First-principles data

Experiment gives Ba2SnO4 (I4/mmm) a volume of 16.17 Å³/atom (diffraction). Ruddlesden-Popper Ba2SnO4 was studied in HSE, where its volume equals 16.3 Å³ per atom. SbTe2 [P-3m1] was studied in r2SCAN+rVV10, where its volume equals 31.7 Å³ per atom.